When C10H10Br4N2Pt (C2/m) (on the lattice of C10H10Cl4N2Pt) is calculated with HISS, the mean electron effective mass is 2.01 electron masses.

When YBiC3N6 (Cm, #8) is calculated with LAK (remark: doubtful), the mean electron effective mass is 0.83 electron masses.

We ran RPA@r2SCAN on H8As2ClF (F-43m, #216) and found that its formation energy is -0.15 eV per atom.

When MgZn2Cl6 (C2/m, #12) is calculated with r2SCAN+rVV10, the mean electron effective mass is 0.45 electron masses.

When C4H20B4Cl2N2O6 (P-1, #2) (at 1 GPa) is calculated with HSE06+D3, the volume is 8.8 Å³ per atom.

When ScNiO3 (Pnma, #62) (alternating spin-up and spin-down (001) planes) is calculated with DFT (PBEsol), the net magnetic moment is 0.00 μB per atom.

We ran DFT-LDA on Pb5SnTe6 (C2/m, #12) and found that its calculated band gap is 0.32 eV.

We ran DFT (PBEsol) on Ta5W2 (C2/m, #12) (-1% (001) biaxial strain) and found that its density of states within about 0.2 eV of the Fermi level is 0.900 states/eV per atom, its energy relative to the unstrained cell is 3.792 meV/atom and its mean in-plane stress, positive in tension is -3.755 GPa.

We ran vdW-DF-C09 on Hg2Zn2Se3Te (C2, #5) (remark: doubtful: it includes the strain energy of another functional's geometry) and found that its formation energy is -0.34 eV per atom.

We ran HSE06 hybrid DFT on BaCdPCl (R3m) and found that its calculated band gap is 1.98 eV.

When alpha-MoCl4 (with the lattice vectors of NbCl4) is calculated with r2SCAN+rVV10, the density of states within about 0.2 eV of the Fermi level is 0.394 states/eV per atom, the spin polarisation near the Fermi level is 99.98 % and the largest spin moment on one atom is 0.834 μB.

When GeS (Imma, #74) (at 3 GPa) is calculated with HSE06+D3(BJ), the calculated smallest direct gap is 1.040 eV. As measured, GeS (Pnma) at ambient pressure has a smallest direct gap of 1.6 eV (single crystal, room-temperature absorption).